Calculated properties

HfMoZrTi₂N₅ (No. 8) by r²SCAN → crystallographic density Dx 8.283 g/cm³, average nearest-neighbor distance ⟨dNN⟩ 2.123 Å, a 9.795 Å, length of lattice vector b 4.391 Å, cell length c 6.930 Å, conventional unit-cell parameter β 134.4 deg
Ba₄S₃O (No. 221) by PBEsol → crystallographic density Dx 4.655 g/cm³, average nearest-neighbor distance ⟨dNN⟩ 3.090 Å, a 6.179 Å, average nearest-neighbor distance around O (CN = 6) 3.090 Å, average nearest-neighbor distance around S (CN = 6) 3.090 Å
Ba₃CdGe₄Si (No. 8) by PBEsol → crystallographic density Dx 5.820 g/cm³, average nearest-neighbor distance ⟨dNN⟩ 2.819 Å, a 12.69 Å, length of lattice vector b 4.412 Å, cell length c 9.064 Å, conventional unit-cell parameter β 108.6 deg
NaSr₃IrO₆ (No. 167) by PBEsol → crystallographic density Dx 6.277 g/cm³, average nearest-neighbor distance ⟨dNN⟩ 2.166 Å, a 9.558 Å, cell length c 11.52 Å, average nearest-neighbor distance around Na (CN = 6) 2.366 Å [expt.: a = 9.636, c = 11.556 Å (diffraction)]